With GGA-PBEsol, we obtain for Cs₅KH₄F₂ in C2/m (remark: doubtful) an average electron effective mass of 0.70 m₀.
Calculations on a 2D form of InGaSSe in Cm (N = 2 layers) with r2SCAN+D4 (remark: doubtful) yield an ionisation energy of 5.70 eV.
With MACE-MPA-0 (machine-learned potential), we obtain for a (3 1 1) slab of alpha-Li₂O (18.0 Å thin film) a surface energy γ of 1.35 J/m².
With HSE06 hybrid DFT, we obtain for a neutral Si vacancy in CaCu2SiS4 in I-42m (32-atom cell) a calculated max. energy gap near EF of 1.939 eV, a calculated highest occupied to lowest unoccupied eigenvalue gap of 0.180 eV, a total magnetization of the cell of 4 Bohr magnetons and a largest local magnetic moment (spin contribution) of 0.272 Bohr magnetons.
Calculations on a neutral Te antisite on the Ti site (TeTi) (next to 6 Se) in Hf₃Ti₂Se₉Te in P3m1 (45-atom simulation cell) with rVV10 yield a N(E) within ~0.4 eV of EF of 0.265 states/eV per atom.
With DFT-LDA, we obtain for a 2D form of HfTiS₄ in C2/m (N = 4 layers) an ionisation energy of 6.21 eV.
With MGGAC, we obtain for a (1 0 0) slab of InAl₄N₅ in I-4 (3.5 Å thin film) an electron affinity (EA) of 5.00 eV.
With SevenNet-l3i5 (machine-learned potential), we obtain for NaFe2Sb2 in I4/mmm an average volume per atom of 21.5 Å³/atom.
Calculations on ZnHg₃Se₄ in Cm with GGA-PBEsol yield a ΔEf of -0.30 eV per atom.
With DD-RSH-CAM, we obtain for Ca₂SeTe in P4/mmm a calculated max. energy gap near EF of 3.039 eV and a calculated highest occupied to lowest unoccupied eigenvalue gap of 3.039 eV.
With vdW-DF2, we obtain for BaO in P6₃/mmc (remark: doubtful: it includes the strain energy of another functional's geometry) a ΔEf of -2.88 eV per atom. In the lab, BaO (Fm-3m) shows a formation enthalpy of -553.5 kJ/mol.
With r2SCAN meta-GGA, we obtain for a (1 1 0) slab of ZrInSn₂ in P4/mmm (10.9 Å thin film) a work function φ of 4.10 eV.
Calculations on the (010) surface of Mg2Zn3SSe4 in Cm (6.0 Å film) with r2SCAN meta-GGA yield an ionisation energy of 6.12 eV.
With PBEsol+U, we obtain for a (0 0 1) slab of CaMnF₆ in Fm-3m (8.1 Å thin film) an electron affinity (EA) of 5.96 eV.
Calculations on a thin (110)-oriented layer of La₃RhAu (slab thickness of about 12 Å, indexed in the ordered cell, La atoms nearest the surface replaced with Lu) with r2SCAN meta-GGA yield a N(E) within ~0.2 eV of EF of 0.969 states/eV per atom.
With AM05, we obtain for a Mo atom occupying a Cr lattice site (MoCr) in ScCrO₄ in Cmcm (substituted fraction x = 1/6) a N(E) within ~0.4 eV of EF of 0.346 states/eV per atom, a degree of spin polarisation around EF of 93.26 %, a total magnetization of the cell of 6 Bohr magnetons and a largest local magnetic moment (spin contribution) of 1.134 Bohr magnetons.
Calculations on FeNi₂Pt₄ in Immm with GGA-PBEsol yield a ΔEf of -0.13 eV per atom.
With PBEsol+DMFT, we obtain for a neutral Co vacancy in MnRuCoSi in F-43m (32-atom cell) a max. long-lived d moment (PM state) of 3.377 Bohr magnetons and an instantaneous d-shell moment (maximum over sites) of 3.574 Bohr magnetons.
Calculations on a Hg atom occupying an In lattice site (HgIn) in Ni₂AuIn₂ in P4/mbm (substituted fraction x = 1/12) with GGA-PBEsol yield a N(E) within ~0.4 eV of EF of 0.538 states/eV per atom.
With GGA-PBEsol, we obtain for a (1 1 0) slab of LaInPo₂ in Amm2 (9.7 Å thin film) an ionisation energy of 3.66 eV.
Calculations on a neutral vacancy on the Sb sublattice (VSb) in Mg₄SnSb in P4/mmm (48-atom cell, μi = μi(pure element)) with r2SCAN meta-GGA yield an energy of formation of 1.10 eV.
Calculations on Ba₂TiO₄ in P2₁/c with r2SCAN+D3(BJ)-ATM (remark: doubtful: it includes the strain energy of another functional's geometry) yield a ΔEf of -3.33 eV per atom. In the lab, it shows a formation enthalpy of -2243 kJ/mol, or -3.321 eV per atom.
Calculations on Zr₃W₃N₄ in C2 with r2SCAN meta-GGA yield a ΔEf of -0.85 eV per atom.
Calculations on a (1 0 0) slab of MgRuGa in Amm2 (10.5 Å thin film) with HISS (remark: doubtful: it includes the strain energy of another functional's geometry) yield a surface energy γ of 1.46 J/m².
With DFT-LDA, we obtain for a Zr atom occupying an Al lattice site (ZrAl) in NiAs-type AlAs (substituted fraction x = 1/18) (remark: doubtful) a N(E) within ~0.4 eV of EF of 0.188 states/eV per atom.
Calculations on a Cd atom occupying an In lattice site (CdIn) (site 3 of 3) in InAlP₂ in Pm (substituted fraction x = 1/6) with MACE-MPA-0 (machine-learned potential) yield a substitution energy of 0.33 eV.
With HSEsol, we obtain for MnSn₂O₂Cl₂ in C2/m (remark: not the ground state) a directionally averaged hole effective mass (harmonic mean) of 1.216 m₀ and a largest local magnetic moment (spin contribution) of 4.330 Bohr magnetons.
Calculations on In₆AlP₇ in C2 with r2SCANh yield a calculated max. energy gap near EF of 1.862 eV and a calculated highest occupied to lowest unoccupied eigenvalue gap of 1.862 eV.
Calculations on Mg5In in Amm2 with DFT-LDA (remark: doubtful: it includes the strain energy of another functional's geometry) yield a ΔEf of -0.05 eV per atom.
With r2SCAN meta-GGA, we obtain for La2AlGaO6 in P21/c (remark: doubtful) a directionally averaged hole effective mass (harmonic mean) of 1.534 m₀.
With HSE06 hybrid DFT, we obtain for Y₄Se₃STe₂ in C2 an average volume per atom of 31.6 Å³/atom.
With r2SCAN meta-GGA, we obtain for a (1 0 1) slab of MgZr₃Co₂ in P4/mmm (8.8 Å thin film) (remark: doubtful: it includes the strain energy of another functional's geometry) a surface energy γ of 1.85 J/m².